Relaxed structures from a DFT study of interstitial Co in RuSi (P213)

They can include metastable forms and reference structures, such as a clean host or a free molecule. Learned potentials proposed many of the starting structures, and made any amorphous part.

A periodic cell (CoRu36Si36, charge +1), relaxed in HSE06 with forces of up to 0.13 eV/Å left:
73
Lattice="0 -4.7051 -9.4102 -9.4102 0 4.7051 -4.7051 9.4102 0" pbc="T T T"
Ru -5.296 2.908 -7.638
Si -2.767 -2.738 -7.487
Si -5.085 -4.284 -6.684
Si -5.103 0.426 -6.665
Si -5.145 5.09 -6.661
Ru -7.605 -0.574 -6.495
Ru -2.908 -0.545 -6.501
Ru -7.615 4.151 -6.476
Ru -6.455 -2.935 -5.343
Ru -1.775 -2.907 -5.309
Ru -11.183 1.773 -5.305
Ru -6.488 1.78 -5.281
Si -8.992 -1.958 -5.153
Si -4.286 -1.918 -5.151
Si -8.968 2.75 -5.129
Si -4.325 2.73 -5.084
Si -11.318 4.089 -4.579
Si -11.352 -0.404 -4.319
Si -6.63 -0.389 -4.321
Si -1.934 -0.395 -4.314
Si -6.603 4.304 -4.298
Ru -8.845 -4.168 -4.177
Ru -8.833 0.579 -4.151
Ru -4.122 0.57 -4.138
Ru -8.787 5.283 -4.136
Ru -4.165 5.271 -4.122
Ru -5.271 -1.744 -2.952
Co -11.02 5.389 -3.031
Ru -9.99 -1.768 -2.944
Ru -9.944 2.924 -2.92
Ru -5.268 2.901 -2.912
Ru -5.292 7.636 -2.944
Si -7.694 -2.516 -2.774
Si -7.46 1.931 -2.759
Si -2.751 1.949 -2.78
Si -12.177 1.952 -2.759
Si -7.446 6.68 -2.791
Si -9.841 0.454 -1.963
Si -5.108 0.428 -1.948
Si -5.1 5.111 -1.933
Ru -2.926 -0.556 -1.792
Ru -7.654 -0.49 -1.77
Ru -2.91 4.137 -1.796
Ru -12.43 4.07 -1.709
Ru -7.537 4.104 -1.746
Si -9.519 5.165 -1.692
Ru -11.189 1.787 -0.57
Ru -6.464 1.772 -0.557
Ru -1.771 1.789 -0.589
Ru -6.481 6.499 -0.588
Ru -11.216 6.52 -0.542
Si -9.001 -1.926 -0.397
Si -8.986 2.748 -0.414
Si -4.281 2.764 -0.424
Si -8.995 7.503 -0.404
Si -4.316 7.484 -0.43
Si -6.651 -0.408 0.416
Si -11.381 4.295 0.419
Si -6.598 4.318 0.428
Si -6.626 9.005 0.388
Ru -4.115 5.294 0.547
Ru -8.849 0.586 0.563
Ru -4.105 0.578 0.565
Ru -8.81 5.284 0.59
Ru -9.971 2.937 1.766
Ru -5.253 2.933 1.765
Ru -9.955 7.631 1.771
Si -7.454 1.957 1.898
Si -12.155 6.629 1.883
Si -7.462 6.673 1.942
Si -9.833 0.41 2.746
Si -9.799 5.104 2.766
Ru -12.348 8.813 2.825

A periodic cell (CoRu36Si36, charge +1, net moment 2 μB), relaxed in HSE06 with forces of up to 0.19 eV/Å left:
73
Lattice="0 -4.7051 -9.4102 -9.4102 0 4.7051 -4.7051 9.4102 0" pbc="T T T"
Ru -5.292 2.913 -7.643
Si -2.768 -2.744 -7.481
Si -5.078 -4.282 -6.678
Si -5.101 0.423 -6.663
Si -5.131 5.094 -6.66
Ru -7.606 -0.572 -6.498
Ru -2.913 -0.551 -6.498
Ru -7.61 4.149 -6.482
Ru -6.465 -2.933 -5.346
Ru -1.762 -2.908 -5.309
Ru -11.18 1.766 -5.305
Ru -6.484 1.779 -5.285
Si -8.998 -1.95 -5.155
Si -4.278 -1.927 -5.128
Si -4.323 2.728 -5.086
Si -8.962 2.761 -5.111
Si -11.34 4.049 -4.59
Si -11.355 -0.407 -4.319
Si -6.63 -0.391 -4.323
Si -1.937 -0.405 -4.313
Si -6.595 4.306 -4.306
Ru -8.841 -4.16 -4.184
Ru -8.831 0.577 -4.157
Ru -4.12 0.569 -4.136
Ru -8.762 5.289 -4.136
Ru -4.152 5.279 -4.121
Co -11.04 5.421 -3.079
Ru -9.997 -1.767 -2.942
Ru -5.278 -1.725 -2.934
Ru -9.945 2.913 -2.907
Ru -5.263 2.901 -2.916
Ru -5.293 7.634 -2.939
Si -7.722 -2.495 -2.764
Si -12.176 1.947 -2.753
Si -7.459 1.935 -2.762
Si -2.751 1.95 -2.78
Si -7.449 6.682 -2.784
Si -9.846 0.456 -1.965
Si -5.099 0.441 -1.94
Si -5.101 5.111 -1.936
Ru -2.922 -0.556 -1.788
Ru -7.66 -0.484 -1.764
Ru -2.913 4.136 -1.794
Ru -12.418 4.062 -1.703
Ru -7.532 4.106 -1.748
Si -9.529 5.133 -1.699
Ru -11.191 1.777 -0.562
Ru -6.464 1.778 -0.555
Ru -1.769 1.792 -0.591
Ru -11.216 6.519 -0.563
Ru -6.483 6.495 -0.585
Si -9 -1.92 -0.387
Si -8.991 2.746 -0.419
Si -4.279 2.766 -0.419
Si -9 7.504 -0.406
Si -4.322 7.478 -0.434
Si -6.647 -0.404 0.41
Si -11.375 4.292 0.414
Si -6.599 4.316 0.429
Si -6.624 9.009 0.39
Ru -4.114 5.292 0.55
Ru -8.849 0.588 0.566
Ru -4.105 0.579 0.564
Ru -8.814 5.283 0.583
Ru -9.972 2.938 1.768
Ru -5.252 2.931 1.771
Ru -9.959 7.633 1.768
Si -7.457 1.958 1.895
Si -12.153 6.629 1.886
Si -7.461 6.673 1.939
Si -9.836 0.411 2.745
Si -9.798 5.104 2.761
Ru -12.352 8.808 2.822

A periodic cell (CoRu36Si36, charge -1, net moment 2 μB), relaxed in HSE06 with forces of up to 0.11 eV/Å left:
73
Lattice="0 -4.7051 -9.4102 -9.4102 0 4.7051 -4.7051 9.4102 0" pbc="T T T"
Ru -5.278 2.96 -7.637
Si -2.737 -2.751 -7.489
Si -5.136 -4.296 -6.637
Si -5.096 0.466 -6.603
Si -5.101 5.134 -6.647
Ru -2.906 -0.556 -6.49
Ru -7.631 -0.521 -6.482
Ru -7.638 4.168 -6.519
Ru -6.514 -2.921 -5.321
Ru -1.78 -2.891 -5.304
Ru -11.174 1.793 -5.281
Ru -6.526 1.828 -5.314
Si -8.952 -1.925 -5.124
Si -4.323 -1.916 -5.147
Si -8.987 2.773 -5.14
Si -4.323 2.804 -5.149
Si -6.68 4.361 -4.362
Si -11.317 -0.394 -4.339
Si -6.625 -0.381 -4.331
Si -1.963 -0.408 -4.309
Si -11.343 4.305 -4.32
Ru -4.177 0.606 -4.188
Ru -8.841 5.298 -4.176
Ru -4.136 5.32 -4.177
Ru -8.824 -4.131 -4.139
Ru -8.828 0.586 -4.135
Ru -5.339 -1.886 -2.976
Si -2.45 1.954 -3.036
Ru -9.964 2.945 -2.954
Ru -5.365 3.041 -3.034
Ru -9.965 -1.775 -2.939
Ru -5.279 7.635 -2.939
Si -7.499 -2.782 -2.758
Si -12.141 1.975 -2.781
Si -7.478 2 -2.8
Si -7.472 6.646 -2.769
Si -5.335 0.138 -1.973
Si -9.814 0.407 -1.965
Si -9.829 5.137 -1.963
Si -5.107 5.151 -1.985
Ru -2.892 4.182 -1.852
Ru -7.631 -0.559 -1.801
Ru -2.881 -0.599 -1.774
Ru -12.311 4.144 -1.786
Ru -7.641 4.187 -1.804
Co -3.97 1.664 -1.667
Ru -11.137 1.8 -0.612
Ru -6.495 1.838 -0.58
Ru -1.695 1.811 -0.576
Ru -11.187 6.505 -0.568
Ru -6.452 6.486 -0.584
Si -8.931 2.757 -0.465
Si -9 -1.915 -0.411
Si -8.992 7.488 -0.42
Si -4.292 7.494 -0.41
Si -4.284 3.041 -0.155
Si -6.633 -0.378 0.411
Si -11.336 4.346 0.41
Si -6.669 4.325 0.401
Si -6.652 9.04 0.408
Ru -8.814 0.551 0.556
Ru -4.168 0.61 0.621
Ru -8.818 5.334 0.551
Ru -4.114 5.318 0.593
Ru -9.851 2.968 1.694
Ru -5.316 2.994 1.843
Ru -9.986 7.638 1.772
Si -7.488 1.984 1.91
Si -12.165 6.643 1.928
Si -7.465 6.69 1.911
Si -9.816 5.151 2.73
Si -9.796 0.404 2.759
Ru -12.333 8.831 2.914

A periodic cell (CoRu36Si36, net moment 3 μB), relaxed in HSE06 with forces of up to 0.16 eV/Å left:
73
Lattice="0 -4.7051 -9.4102 -9.4102 0 4.7051 -4.7051 9.4102 0" pbc="T T T"
Ru -5.283 2.907 -7.646
Si -2.768 -2.747 -7.478
Si -5.074 -4.283 -6.666
Si -5.104 0.417 -6.657
Si -5.127 5.092 -6.665
Ru -2.923 -0.564 -6.487
Ru -7.607 -0.548 -6.505
Ru -7.606 4.14 -6.507
Ru -6.501 -2.937 -5.375
Ru -1.763 -2.916 -5.307
Ru -11.18 1.768 -5.309
Ru -6.481 1.782 -5.281
Si -8.992 -1.949 -5.161
Si -4.299 -1.956 -5.103
Si -4.317 2.727 -5.088
Si -8.957 2.767 -5.109
Si -11.327 4.06 -4.6
Si -11.35 -0.404 -4.32
Si -6.631 -0.395 -4.322
Si -1.94 -0.409 -4.312
Si -6.588 4.292 -4.316
Ru -8.842 -4.16 -4.183
Ru -8.829 0.583 -4.16
Ru -4.119 0.571 -4.131
Ru -8.73 5.239 -4.131
Ru -4.157 5.271 -4.123
Co -11.027 5.436 -3.091
Ru -9.997 -1.764 -2.943
Ru -5.28 -1.698 -2.899
Ru -9.952 2.908 -2.906
Ru -5.265 2.9 -2.914
Ru -5.297 7.629 -2.947
Si -7.71 -2.475 -2.772
Si -12.18 1.947 -2.75
Si -7.461 1.932 -2.754
Si -2.749 1.951 -2.778
Si -7.46 6.68 -2.784
Si -9.854 0.458 -1.969
Si -5.095 0.444 -1.931
Si -5.105 5.108 -1.936
Ru -2.901 -0.55 -1.787
Ru -7.681 -0.467 -1.763
Ru -2.913 4.137 -1.793
Ru -12.414 4.066 -1.707
Ru -7.527 4.097 -1.731
Si -9.521 5.138 -1.708
Ru -11.194 1.775 -0.562
Ru -1.768 1.802 -0.588
Ru -11.224 6.52 -0.559
Ru -6.477 6.494 -0.587
Ru -6.462 1.773 -0.549
Si -8.997 -1.926 -0.389
Si -8.995 2.748 -0.417
Si -4.279 2.767 -0.414
Si -9.004 7.513 -0.416
Si -4.319 7.477 -0.433
Si -6.655 -0.402 0.413
Si -11.376 4.296 0.41
Si -6.599 4.318 0.432
Si -6.619 9.012 0.391
Ru -8.852 0.593 0.576
Ru -4.103 0.579 0.564
Ru -8.816 5.296 0.574
Ru -4.111 5.289 0.554
Ru -9.974 2.944 1.766
Ru -5.257 2.932 1.77
Ru -9.959 7.634 1.764
Si -7.465 1.964 1.895
Si -12.155 6.625 1.88
Si -7.455 6.669 1.937
Si -9.837 0.407 2.75
Si -9.794 5.114 2.757
Ru -12.358 8.79 2.819

A periodic cell (CoRu36Si36, charge +3), relaxed in DD-RSH-CAM with forces of up to 0.12 eV/Å left:
73
Lattice="0 -4.7051 -9.4102 -9.4102 0 4.7051 -4.7051 9.4102 0" pbc="T T T"
Ru -5.271 2.927 -7.626
Si -2.757 -2.792 -7.475
Si -5.159 0.637 -6.927
Si -5.138 -4.335 -6.649
Si -5.105 5.109 -6.647
Ru -7.651 -0.559 -6.484
Ru -2.918 -0.574 -6.489
Ru -7.624 4.113 -6.487
Co -5.415 -0.711 -5.399
Ru -6.496 -2.979 -5.262
Ru -1.767 -2.964 -5.257
Ru -11.192 1.792 -5.274
Ru -6.506 1.777 -5.239
Si -4.053 -2.23 -5.106
Si -9.027 -1.957 -5.12
Si -8.998 2.767 -5.099
Si -4.286 2.769 -5.075
Si -11.331 -0.425 -4.293
Si -1.921 -0.41 -4.272
Si -11.359 4.249 -4.282
Si -6.619 4.236 -4.285
Ru -8.841 -4.148 -4.144
Ru -8.928 0.579 -4.102
Ru -8.814 5.172 -4.095
Ru -4.13 5.253 -4.127
Si -6.935 -0.462 -4.035
Ru -4.05 0.632 -4.03
Ru -9.989 -1.82 -2.897
Ru -5.254 -1.825 -2.9
Ru -9.986 2.902 -2.893
Ru -5.27 2.912 -2.875
Ru -5.288 7.587 -2.904
Si -12.153 1.927 -2.758
Si -7.487 -2.804 -2.739
Si -7.492 1.95 -2.743
Si -2.727 1.958 -2.713
Si -7.472 6.605 -2.713
Si -9.868 0.383 -1.907
Si -5.094 0.391 -1.893
Si -9.827 5.09 -1.903
Si -5.115 5.109 -1.932
Ru -12.34 4.117 -1.774
Ru -7.625 4.12 -1.758
Ru -2.898 4.141 -1.782
Ru -7.638 -0.586 -1.747
Ru -2.909 -0.599 -1.739
Ru -6.505 1.754 -0.555
Ru -11.206 6.464 -0.563
Ru -11.188 1.784 -0.549
Ru -1.79 1.766 -0.543
Ru -6.491 6.464 -0.543
Si -9.005 -1.965 -0.385
Si -8.997 2.745 -0.395
Si -4.297 2.758 -0.433
Si -9.001 7.441 -0.414
Si -4.308 7.488 -0.434
Si -6.66 -0.432 0.439
Si -11.351 4.269 0.424
Si -6.67 4.259 0.412
Si -6.66 8.99 0.427
Ru -4.091 5.295 0.501
Ru -8.869 0.536 0.574
Ru -4.154 0.563 0.58
Ru -8.856 5.253 0.581
Ru -9.965 2.894 1.8
Ru -5.279 2.908 1.751
Ru -9.985 7.607 1.779
Si -7.501 1.913 1.941
Si -12.178 6.633 1.945
Si -7.496 6.649 1.934
Si -9.84 0.383 2.777
Si -9.851 5.109 2.763
Ru -12.335 8.838 2.918

A periodic cell (CoRu36Si36, charge +2, net moment 1 μB), relaxed in DD-RSH-CAM with forces of up to 0.20 eV/Å left:
73
Lattice="0 -4.7051 -9.4102 -9.4102 0 4.7051 -4.7051 9.4102 0" pbc="T T T"
Ru -5.278 2.926 -7.626
Si -2.762 -2.77 -7.483
Si -5.134 0.658 -6.93
Si -5.136 -4.33 -6.662
Si -5.106 5.107 -6.65
Ru -7.685 -0.568 -6.472
Ru -2.908 -0.56 -6.5
Ru -7.628 4.123 -6.498
Co -5.426 -0.743 -5.415
Ru -6.487 -3.008 -5.262
Ru -1.76 -2.961 -5.258
Ru -11.192 1.796 -5.278
Ru -6.523 1.786 -5.221
Si -4.024 -2.246 -5.088
Si -9.024 -1.968 -5.118
Si -9 2.768 -5.097
Si -4.291 2.764 -5.074
Si -11.332 -0.424 -4.29
Si -1.932 -0.41 -4.273
Si -11.361 4.238 -4.284
Si -6.618 4.231 -4.293
Ru -8.836 -4.154 -4.142
Ru -8.937 0.582 -4.089
Ru -8.802 5.16 -4.091
Ru -4.129 5.254 -4.124
Si -6.944 -0.442 -4.014
Ru -4.047 0.641 -4.026
Ru -9.985 -1.826 -2.901
Ru -5.244 -1.839 -2.895
Ru -9.992 2.904 -2.887
Ru -5.272 2.922 -2.877
Ru -5.29 7.592 -2.91
Si -12.153 1.925 -2.754
Si -7.464 -2.812 -2.741
Si -7.489 1.955 -2.745
Si -2.726 1.96 -2.712
Si -7.474 6.608 -2.71
Si -9.87 0.375 -1.899
Si -5.099 0.391 -1.911
Si -9.829 5.088 -1.903
Si -5.11 5.112 -1.933
Ru -12.342 4.116 -1.775
Ru -7.626 4.119 -1.752
Ru -2.892 4.138 -1.779
Ru -7.639 -0.589 -1.743
Ru -2.907 -0.596 -1.742
Ru -6.508 1.744 -0.563
Ru -11.211 6.462 -0.558
Ru -11.184 1.784 -0.548
Ru -1.786 1.767 -0.543
Ru -6.492 6.461 -0.547
Si -9.003 -1.964 -0.387
Si -8.998 2.747 -0.393
Si -4.302 2.753 -0.444
Si -9.008 7.446 -0.413
Si -4.312 7.489 -0.437
Si -6.658 -0.43 0.439
Si -11.352 4.267 0.417
Si -6.681 4.261 0.417
Si -6.663 8.992 0.427
Ru -4.091 5.302 0.492
Ru -8.855 0.547 0.582
Ru -4.148 0.564 0.574
Ru -8.856 5.258 0.583
Ru -5.28 2.909 1.726
Ru -9.973 2.9 1.795
Ru -9.984 7.609 1.78
Si -12.176 6.632 1.942
Si -7.486 1.928 1.955
Si -7.506 6.642 1.965
Si -9.838 0.386 2.77
Si -9.86 5.112 2.76
Ru -12.34 8.825 2.918

A periodic cell (CoRu36Si36, charge +1, net moment 2 μB), relaxed in DD-RSH-CAM with forces of up to 0.16 eV/Å left:
73
Lattice="0 -4.7051 -9.4102 -9.4102 0 4.7051 -4.7051 9.4102 0" pbc="T T T"
Ru -5.286 2.91 -7.639
Si -2.773 -2.745 -7.478
Si -5.076 -4.283 -6.675
Si -5.101 0.423 -6.663
Si -5.125 5.098 -6.661
Ru -7.599 -0.568 -6.503
Ru -2.914 -0.55 -6.499
Ru -7.607 4.15 -6.487
Ru -6.471 -2.93 -5.359
Ru -1.764 -2.905 -5.305
Ru -11.183 1.763 -5.298
Ru -6.485 1.783 -5.282
Si -8.996 -1.955 -5.158
Si -4.285 -1.931 -5.121
Si -4.319 2.731 -5.09
Si -8.957 2.764 -5.102
Si -11.357 4.026 -4.592
Si -11.357 -0.41 -4.319
Si -6.626 -0.392 -4.33
Si -1.939 -0.409 -4.314
Si -6.588 4.304 -4.31
Ru -8.841 -4.167 -4.19
Ru -8.831 0.575 -4.16
Ru -4.12 0.57 -4.141
Ru -8.752 5.283 -4.137
Ru -4.156 5.278 -4.128
Co -11.021 5.442 -3.101
Ru -10 -1.772 -2.938
Ru -5.276 -1.715 -2.927
Ru -9.942 2.909 -2.898
Ru -5.258 2.897 -2.913
Ru -5.294 7.629 -2.934
Si -7.742 -2.486 -2.751
Si -12.18 1.948 -2.754
Si -7.454 1.933 -2.765
Si -2.751 1.952 -2.781
Si -7.457 6.685 -2.78
Si -9.85 0.456 -1.968
Si -5.094 0.448 -1.938
Si -5.102 5.114 -1.938
Ru -2.917 -0.551 -1.788
Ru -7.659 -0.471 -1.762
Ru -2.908 4.143 -1.799
Ru -12.411 4.067 -1.708
Ru -7.523 4.104 -1.748
Si -9.535 5.103 -1.677
Ru -11.194 1.779 -0.56
Ru -1.776 1.798 -0.586
Ru -11.222 6.523 -0.561
Ru -6.488 6.497 -0.58
Ru -6.465 1.778 -0.55
Si -9.001 -1.915 -0.382
Si -8.989 2.743 -0.418
Si -4.277 2.768 -0.419
Si -9.009 7.507 -0.408
Si -4.328 7.481 -0.438
Si -6.642 -0.405 0.413
Si -11.372 4.294 0.412
Si -6.599 4.314 0.432
Si -6.622 9.011 0.394
Ru -4.119 5.292 0.543
Ru -8.855 0.585 0.563
Ru -4.108 0.575 0.561
Ru -8.819 5.28 0.583
Ru -9.968 2.933 1.77
Ru -5.246 2.929 1.77
Ru -9.953 7.627 1.776
Si -7.457 1.961 1.887
Si -12.15 6.625 1.884
Si -7.46 6.674 1.937
Si -9.838 0.413 2.747
Si -9.797 5.104 2.762
Ru -12.352 8.808 2.812

A periodic cell (CoRu36Si36, net moment 1 μB), relaxed in DD-RSH-CAM with forces of up to 0.18 eV/Å left:
73
Lattice="0 -4.7051 -9.4102 -9.4102 0 4.7051 -4.7051 9.4102 0" pbc="T T T"
Ru -5.284 2.905 -7.647
Si -2.771 -2.747 -7.479
Si -5.071 -4.286 -6.677
Si -5.104 0.418 -6.66
Si -5.128 5.096 -6.663
Ru -7.587 -0.567 -6.491
Ru -2.914 -0.55 -6.5
Ru -7.598 4.15 -6.496
Ru -6.465 -2.943 -5.36
Ru -1.768 -2.902 -5.303
Ru -11.192 1.767 -5.307
Ru -6.479 1.786 -5.28
Si -8.992 -1.953 -5.156
Si -4.28 -1.94 -5.117
Si -4.319 2.728 -5.084
Si -8.963 2.774 -5.11
Si -11.345 4.037 -4.598
Si -11.351 -0.406 -4.322
Si -6.627 -0.385 -4.314
Si -1.935 -0.411 -4.319
Si -6.586 4.298 -4.314
Ru -8.838 -4.162 -4.184
Ru -8.838 0.588 -4.182
Ru -4.116 0.568 -4.139
Ru -8.751 5.261 -4.138
Ru -4.17 5.269 -4.124
Co -11.03 5.442 -3.089
Ru -9.999 -1.77 -2.939
Ru -5.266 -1.716 -2.928
Ru -9.95 2.909 -2.898
Ru -5.261 2.89 -2.908
Ru -5.293 7.629 -2.94
Si -12.184 1.949 -2.755
Si -7.462 1.926 -2.759
Si -2.751 1.95 -2.778
Si -7.459 6.684 -2.789
Si -7.735 -2.466 -2.733
Si -9.855 0.469 -1.982
Si -5.102 0.444 -1.937
Si -5.106 5.108 -1.937
Ru -2.916 -0.555 -1.788
Ru -7.674 -0.429 -1.765
Ru -7.524 4.099 -1.754
Ru -2.911 4.141 -1.798
Ru -12.42 4.06 -1.701
Si -9.526 5.127 -1.672
Ru -11.192 1.776 -0.56
Ru -1.774 1.797 -0.585
Ru -11.254 6.503 -0.558
Ru -6.482 6.495 -0.588
Ru -6.46 1.784 -0.539
Si -8.988 -1.92 -0.389
Si -8.991 2.754 -0.413
Si -4.272 2.765 -0.416
Si -9.019 7.494 -0.415
Si -4.322 7.478 -0.439
Si -6.655 -0.405 0.411
Si -11.376 4.294 0.415
Si -6.589 4.308 0.426
Si -6.624 9.007 0.392
Ru -4.119 5.286 0.545
Ru -8.855 0.594 0.573
Ru -4.107 0.573 0.559
Ru -8.79 5.267 0.575
Ru -9.973 2.94 1.771
Ru -5.242 2.927 1.775
Ru -9.958 7.634 1.77
Si -7.456 1.962 1.896
Si -12.153 6.626 1.875
Si -7.459 6.669 1.938
Si -9.842 0.411 2.749
Si -9.779 5.113 2.763
Ru -12.361 8.809 2.813

A periodic cell (CoRu36Si36, charge -1), relaxed in DD-RSH-CAM with forces of up to 0.10 eV/Å left:
73
Lattice="0 -4.7051 -9.4102 -9.4102 0 4.7051 -4.7051 9.4102 0" pbc="T T T"
Ru -5.28 2.954 -7.623
Si -2.745 -2.748 -7.469
Si -5.127 -4.285 -6.651
Si -5.097 0.462 -6.599
Si -5.097 5.135 -6.641
Ru -7.624 -0.525 -6.486
Ru -2.89 -0.54 -6.499
Ru -7.634 4.186 -6.518
Ru -6.518 -2.927 -5.309
Ru -1.786 -2.874 -5.298
Ru -11.167 1.811 -5.276
Ru -6.538 1.815 -5.305
Si -4.327 2.797 -5.154
Si -8.966 -1.936 -5.133
Si -4.316 -1.908 -5.149
Si -8.975 2.775 -5.137
Si -6.687 4.373 -4.364
Si -11.317 -0.385 -4.349
Si -6.641 -0.392 -4.327
Si -1.952 -0.411 -4.31
Si -11.335 4.296 -4.324
Ru -4.156 0.586 -4.196
Ru -8.852 5.299 -4.182
Ru -4.146 5.324 -4.199
Ru -8.825 -4.141 -4.148
Ru -8.837 0.578 -4.138
Ru -5.321 -1.874 -2.977
Ru -9.973 -1.782 -2.95
Si -2.458 1.949 -3.013
Ru -5.378 3.052 -3.041
Ru -9.958 2.931 -2.938
Ru -5.284 7.632 -2.933
Si -7.496 -2.786 -2.762
Si -12.142 1.968 -2.776
Si -7.487 2.001 -2.797
Si -7.48 6.647 -2.767
Si -9.818 0.402 -1.965
Si -9.836 5.129 -1.966
Si -5.107 5.161 -1.991
Si -5.324 0.13 -1.928
Ru -2.892 4.213 -1.872
Ru -7.627 -0.561 -1.814
Ru -2.909 -0.583 -1.772
Ru -12.301 4.144 -1.791
Ru -7.639 4.206 -1.813
Co -4.028 1.706 -1.701
Ru -11.144 1.794 -0.596
Ru -1.726 1.786 -0.586
Ru -6.509 1.851 -0.571
Ru -11.182 6.507 -0.571
Ru -6.455 6.492 -0.58
Si -8.928 2.765 -0.454
Si -9 -1.906 -0.414
Si -8.986 7.476 -0.416
Si -4.287 7.495 -0.402
Si -4.243 3.033 -0.141
Si -6.642 -0.384 0.405
Si -11.339 4.34 0.412
Si -6.654 4.322 0.397
Si -6.637 9.021 0.405
Ru -8.818 0.543 0.556
Ru -4.127 0.623 0.58
Ru -8.816 5.325 0.551
Ru -4.114 5.308 0.594
Ru -9.848 2.961 1.716
Ru -9.982 7.644 1.766
Si -7.486 1.981 1.911
Ru -5.297 2.975 1.858
Si -12.164 6.64 1.923
Si -7.471 6.689 1.924
Si -9.819 5.151 2.734
Si -9.789 0.401 2.761
Ru -12.327 8.833 2.905

A periodic cell (CoRu36Si36, charge -1), relaxed in DD-RSH-CAM with forces of up to 0.18 eV/Å left:
73
Lattice="0 -4.7051 -9.4102 -9.4102 0 4.7051 -4.7051 9.4102 0" pbc="T T T"
Ru -5.272 2.956 -7.627
Si -2.732 -2.748 -7.488
Si -5.129 -4.291 -6.631
Si -5.091 0.454 -6.595
Si -5.099 5.135 -6.648
Ru -2.893 -0.557 -6.503
Ru -7.619 -0.514 -6.485
Ru -7.63 4.161 -6.518
Ru -6.519 -2.918 -5.304
Ru -1.779 -2.891 -5.303
Ru -11.173 1.796 -5.285
Ru -6.512 1.821 -5.308
Si -4.318 -1.918 -5.158
Si -8.95 -1.927 -5.129
Si -8.986 2.773 -5.142
Si -4.31 2.801 -5.137
Si -6.679 4.359 -4.365
Si -11.325 -0.398 -4.343
Si -6.628 -0.384 -4.327
Si -1.964 -0.4 -4.319
Si -11.344 4.3 -4.318
Ru -4.203 0.584 -4.151
Ru -8.849 5.293 -4.19
Ru -4.132 5.327 -4.176
Ru -8.826 -4.142 -4.144
Ru -8.831 0.583 -4.142
Si -2.454 1.988 -3.067
Ru -5.321 -1.892 -2.973
Ru -9.959 2.937 -2.957
Ru -5.369 3.051 -3.031
Ru -9.955 -1.785 -2.947
Ru -5.287 7.634 -2.932
Si -7.503 -2.786 -2.758
Si -12.14 1.976 -2.782
Si -7.481 2.003 -2.802
Si -7.469 6.629 -2.776
Si -5.363 0.14 -1.982
Si -9.827 0.409 -1.97
Si -9.833 5.133 -1.969
Si -5.107 5.156 -1.978
Ru -2.894 4.18 -1.869
Ru -7.633 -0.557 -1.81
Ru -2.909 -0.61 -1.795
Ru -12.307 4.154 -1.791
Ru -7.642 4.198 -1.804
Co -3.956 1.662 -1.646
Ru -11.134 1.83 -0.603
Ru -6.5 1.842 -0.58
Ru -1.698 1.797 -0.575
Ru -11.189 6.511 -0.568
Ru -6.46 6.501 -0.575
Si -8.925 2.758 -0.459
Si -9.005 -1.908 -0.41
Si -8.992 7.487 -0.415
Si -4.29 7.5 -0.409
Si -4.298 3.073 -0.145
Si -6.637 -0.376 0.409
Si -11.331 4.342 0.409
Si -6.67 4.329 0.406
Si -6.647 9.026 0.4
Ru -8.822 0.539 0.549
Ru -4.15 0.612 0.616
Ru -8.824 5.33 0.552
Ru -4.131 5.321 0.597
Ru -9.829 2.963 1.715
Ru -9.979 7.647 1.768
Si -7.494 1.976 1.913
Ru -5.327 2.974 1.853
Si -12.16 6.648 1.927
Si -7.458 6.686 1.913
Si -9.81 5.152 2.736
Si -9.798 0.4 2.757
Ru -12.326 8.837 2.908

A periodic cell (CoRu36Si36, charge -2, net moment 1 μB), relaxed in DD-RSH-CAM:
73
Lattice="0 -4.7051 -9.4102 -9.4102 0 4.7051 -4.7051 9.4102 0" pbc="T T T"
Ru -5.262 2.946 -7.676
Si -2.808 -2.751 -7.493
Si -5.069 -4.348 -6.693
Si -5.135 0.408 -6.686
Si -5.128 5.136 -6.704
Ru -7.526 -0.585 -6.502
Ru -2.946 -0.554 -6.476
Ru -7.595 4.161 -6.531
Ru -6.377 -3.029 -5.38
Si -9.29 -1.991 -5.386
Ru -1.791 -2.912 -5.289
Ru -11.179 1.796 -5.265
Ru -6.414 1.928 -5.322
Si -4.267 -1.983 -5.124
Si -8.982 2.816 -5.112
Si -4.263 2.812 -5.078
Si -6.372 -0.13 -4.372
Si -11.361 -0.383 -4.285
Si -1.931 -0.409 -4.305
Si -11.333 4.271 -4.339
Si -6.6 4.297 -4.321
Ru -8.819 -4.156 -4.211
Ru -8.842 0.656 -4.151
Ru -4.116 0.578 -4.143
Ru -8.792 5.226 -4.139
Ru -4.172 5.279 -4.139
Co -7.792 -1.615 -3.979
Ru -10.06 -1.779 -2.918
Ru -5.252 -1.849 -2.926
Ru -9.987 2.94 -2.909
Ru -5.271 2.915 -2.875
Ru -5.288 7.616 -2.929
Si -12.173 1.951 -2.771
Si -2.818 1.979 -2.783
Si -7.482 6.632 -2.771
Si -7.474 1.948 -2.745
Si -7.425 -3.015 -2.476
Si -9.813 0.411 -1.952
Si -5.135 0.354 -1.921
Si -9.774 5.124 -1.928
Si -5.112 5.114 -1.942
Ru -2.941 -0.611 -1.793
Ru -12.319 4.132 -1.77
Ru -7.612 4.124 -1.77
Ru -2.914 4.188 -1.783
Ru -7.622 -0.559 -1.706
Ru -1.922 1.728 -0.63
Ru -11.194 1.777 -0.583
Ru -6.495 1.771 -0.557
Ru -6.474 6.475 -0.583
Si -4.29 2.739 -0.454
Si -9.02 -1.93 -0.399
Si -9.002 2.764 -0.404
Ru -11.143 6.414 -0.442
Si -8.974 7.427 -0.406
Si -4.285 7.481 -0.432
Si -6.619 4.281 0.415
Si -6.653 8.979 0.38
Si -6.649 -0.426 0.453
Ru -4.156 0.524 0.542
Si -11.384 4.266 0.456
Ru -8.849 0.576 0.59
Ru -8.781 5.258 0.597
Ru -4.123 5.29 0.564
Ru -5.226 2.896 1.737
Ru -10.01 2.899 1.773
Ru -9.942 7.592 1.8
Si -7.431 1.929 1.917
Si -12.149 6.607 1.945
Si -7.431 6.657 1.92
Si -9.824 0.37 2.782
Si -9.751 5.12 2.793
Ru -12.315 8.801 2.876
